First-principles data

1. LiSr2Cu3Se4 (Pm): r2SCAN+rVV10 net spin moment 0.00 μB per atom
2. Y2NiBr (Pnma): r2SCAN+rVV10 net spin moment 0.10 μB per atom
3. cuprite (red copper oxide): r2SCAN+rVV10 net spin moment 0.00 μB per atom
4. B1 lutetium(III) nitride: DFT-PBE net spin moment 0.00 μB per atom
5. SrZnF4 (Cmc21): DFT-r2SCAN net spin moment 0.00 μB per atom
6. CaNb3O3 (Pm-3m): DFT-r2SCAN net spin moment 0.00 μB per atom
7. SrPb(BO3)2 (R-3): r2SCAN+rVV10 net spin moment 0.00 μB per atom
8. SrLaSe3 (P21/c): r2SCAN+rVV10 net spin moment 0.00 μB per atom
9. EuGa2Al2 (I4/mmm): DFT-r2SCAN net spin moment 1.41 μB per atom; vs observed: saturation moment per atom = 1.4 μB (tetragonal ordered BaAl4-type, Al on 4d and Ga on 4e, single crystal, 1.8 K, magnetisation isotherms up to 7 T)
10. Ni4Bi3Sb (Pmm2): DFT-r2SCAN net spin moment 0.00 μB per atom
11. bixbyite-type Zr2ON2 (Ibca): DFT-r2SCAN net spin moment 0.00 μB per atom
12. K2Au2ZrTe4 (C222): r2SCAN+rVV10 net spin moment 0.00 μB per atom